## cubic CrN
GGA-PBE results
remark: not the ground state
bulk modulus: 200 GPa
experimental value: bulk modulus 257 GPa (powder, 300 K, synchrotron X-ray diffraction in a large-volume press)

## cubic perovskite AgMgF$_3$
GGA-PBEsol results
bulk modulus: 88 GPa